Simulation summary

## Ca6Ge2N (space group Fm-3m)
r²SCAN results
energy above hull: 29 meV/atom
cohesive energy: 3.54 eV/atom

## Ca₂Hf₇O₁₆ (space group No. 148), N dopant on an O site (N_O), site 6c at 0 0 0.43, in the growth that favours it most
r2SCAN with HSE06 band edges results
formation energy with Fermi level in mid gap: 1.23 eV

## chalcostibite-type CuSbSe₂
r2SCAN with spin–orbit coupling results
remark: The undoped crystal's own electrons and holes change the coefficient by 10 μV/K or more up to 10¹⁸ per cm³ at 600 K and up to 10²⁰ at 900 K, and the second set's often at heavier doping and lower temperature too. Those values, of which some even have their sign reversed, hang on the gap, and on giving electrons and holes the same relaxation time. r2SCAN usually makes a gap too narrow
undoped carriers of each sign (300 K): 1.3e+14 per cm³

## Hf₂FeAl₃ (space group No. 194)
r2SCAN with spin–orbit coupling results
orbital moments (spins along c, Hf): -0.014 μB
orbital moments (spins along [120], Hf): -0.017 μB

## GdBi₂O₄I (space group No. 123)
r2SCAN with spin–orbit coupling results
orbital moments (spins along c, Gd): 0.016 μB
orbital moments (spins along [110], Gd): 0.016 μB

## C₆H₃ClN₃S₂Se₂ (space group No. 19)
r2SCAN+rVV10 results
volume: 14.4 Å³/atom
experiment: volume 15.08 Å³/atom (295 K, diffraction)

## LaPdP (space group No. 194)
r2SCAN with spin–orbit coupling results
remark: The undoped crystal's own electrons and holes change the coefficient by 10 μV/K or more up to 10²⁰ per cm³ at 300 K, up to 10²¹ at 600 K and up to 10²¹ at 900 K, and the second set's often at heavier doping and lower temperature too. Those values, of which some even have their sign reversed, hang on the overlap, and on giving electrons and holes the same relaxation time. r2SCAN can close a real gap. HSE06 gives these bands no gap
undoped Seebeck coefficient (600 K): -6 μV/K
undoped Seebeck coefficient (900 K): -6 μV/K

## TiNi4Pt (space group P6/mmm)
r2SCAN with spin–orbit coupling results
magnetic anisotropy constant: -0.18 MJ/m³
magnetic anisotropy energy: -0.021 meV per magnetic atom

## orthorhombic TaB(010) grown on cubic Rh(111)
r2SCAN+rVV10 results
work of separation: 5.82 J/m²
shortest distance across: 2.09 Å
contact potential: -0.28 eV

## Ga₇Se₁₀ (space group No. 155)
r2SCAN with spin–orbit coupling results
remark: The holes are so heavy that they may hop rather than move in bands, which the calculation assumes
undoped conductivity over relaxation time (a, 900 K): 2.2e-05 ×10¹⁸ per Ω m s
undoped conductivity over relaxation time (c, 900 K): 3.9e-05 ×10¹⁸ per Ω m s

## Hf₅NiSn₃ (space group No. 193)
r²SCAN results
lowest plasmon: 16.11 eV
width of hyperbolic range: 0.00 eV

## C₂H₁₂BI₃N₂ (space group No. 11)
r2SCAN+rVV10 shifted to the HSE06 gap results
direct absorption at 589 nm: 37 per μm

## P63/mmc K3Bi(10-10) on P3121 Te(10-10)
r2SCAN+rVV10 with HSE06 band edges results
remark: this method missed its lab check
conduction offset (film less substrate): 0.09 eV

## C₂₄H₁₈N₆ (space group No. 2)
r2SCAN+rVV10 shifted to the HSE06 gap results
refractive index at 589 nm: 2.39

## As₀.₂Bi₁.₈Te₃ (space group No. 166), disordered solid solution
HSE results
calculated gap bowing: 0.28 eV

## VPt₄ (space group No. 87)
r²SCAN results
sizes of spin moments (with spin-orbit coupling, V): 1.00 μB

## C₂H₁₂Cl₄N₄O₂OsS₂ (space group No. 81), osmium-189 Mössbauer spectra
r2SCAN+rVV10 results
quadrupole coupling (Os): 22.58 mm/s
field gradient Vzz (Os): 31.7 ×10²¹ V/m²
field gradient's asymmetry (Os): 0.53

## Y2Pd3Al9 (space group C2/c)
r²SCAN results
elastic constant (C15): 3.5 GPa
elastic constant (C25): -0.9 GPa
elastic constant (C35): 2.8 GPa

## MnZr₂TiS₆ (space group No. 146)
r²SCAN results
universal anisotropy index: 0.19

## beta-InSe (space group P63/mmc), holes
r2SCAN with spin–orbit coupling results
remark: The undoped crystal's own electrons and holes change the coefficient by 10 μV/K or more up to 10¹⁸ per cm³ at 900 K, and the second set's often at heavier doping and lower temperature too. Those values hang on the gap, and on giving electrons and holes the same relaxation time. r2SCAN usually makes a gap too narrow. HSE06 gives these bands a gap of 1.18 eV
highest power factor over relaxation time (900 K): 23 ×10¹⁰ W/(m K² s)

## Li₂CeScSe₄ (space group No. 10)
r2SCAN shifted to the HSE06 gap results
calculated onset above band gap: 0.14 eV
onset of direct absorption at 10 per μm: 4.52 eV
direct absorption at 589 nm: 0.00 per μm
efficiency of an ideal solar cell 0.5 μm thick by direct absorption: 12.8 %

## CrPdAl₂ (space group No. 123)
r2SCAN with spin–orbit coupling results
magnetic anisotropy constant: 0.18 MJ/m³
magnetic anisotropy energy: 0.066 meV per magnetic atom

## TiNiRhSn (space group No. 119)
r²SCAN results
spin wave stiffness: 738 meV Å²
exchange stiffness: 5.1 pJ/m

## LaRhIrGe₂ (space group No. 129)
r²SCAN results
field gradient Vzz (Rh): 1.97 ×10²¹ V/m²